| compound | symmetry | case | method | remark | result | experiment |
|---|---|---|---|---|---|---|
| rhombohedral SrAlInSnO₆ | R3 | - | SOGGA | doubtful: it includes the strain energy of another functional's geometry | formation energy -2.26 eV per atom | - |
| monoclinic In₃GaN₂As₂ | Cm | biaxial ε_∥ = -1%, (010) plane | GAM | - | lowest optical phonon at the zone centre (negative if imaginary) 52.74 cm⁻¹ | - |
| monoclinic Ba₂SiF₈ | C2/m | - | SCAN+rVV10 | - | volume 16.1 Å³ per atom | - |
| In2LuAlSe5S | P1 | - | MACE-MPA-0+D3(BJ) (machine-learned potential) | - | formation energy -0.93 eV per atom | - |
| Cs2Bi2O5 | P1 | -1.5% uniaxial strain along [100] | r2SCAN | doubtful: this method may have relaxed the cell to another structure than the given one | lowest optical phonon at the zone centre (negative if imaginary) 46.28 cm⁻¹; mean electronic relative permittivity 3.630 | - |
| hexagonal BaNiSe₃ | P6₃/mmc | - | r2SCAN | - | volume 24.6 Å³ per atom | - |
| KNaZn3O4 | Cm | - | PBEsol | - | mean electron effective mass 0.25 electron masses | - |
| orthorhombic B₄AlSb₃As₂ | Imm2 | uniaxially strained by +0.75% along [001] | PET-MAD-S 1.6 (machine-learned potential) | - | volume 18.1 Å³ per atom | - |
| 3R beta-CuCNS | - | uniaxially strained by +1% along [112̄0] | MACE-MPA-0 (machine-learned potential) | - | volume 18.0 Å³ per atom | unstrained CuCNS (Pbca): volume = 16.53 Å³/atom (diffraction) |
| hexagonal YNi₃Cu₂ | P6/mmm | biaxial ε_∥ = -0.75%, (0001) plane | r2SCAN | - | strain normal to the (0001) plane 0.515 % | - |
| Ba4H4At3I | I4mm | - | PBEsol | - | calculated band gap 2.40 eV | - |
| tetragonal Hf₃FeAl₄ | P4/mmm | - | r2SCAN | - | density of states within about 0.2 eV of the Fermi level 0.544 states/eV per atom | - |
| tetragonal MoCu | P4/mmm | - | r2SCAN | - | density 9.724 g/cm³; mean distance to the nearest neighbour 2.573 Å; lattice constant a 2.573 Å; lattice constant c 4.112 Å; mean distance from the Cu site to its 12 nearest neighbours 2.688 Å | - |
| trigonal ordered KSe₀.₇₅S₀.₂₅ | P3m1 | - | PBEsol | - | bulk modulus 16 GPa | - |
| CoCuIn3 | P3m1 | - | r2SCAN | - | formation energy 0.00 eV per atom | - |
| Co2Si | P-62m | - | r2SCAN+rVV10 | - | net magnetic moment 0.68 μB per atom | - |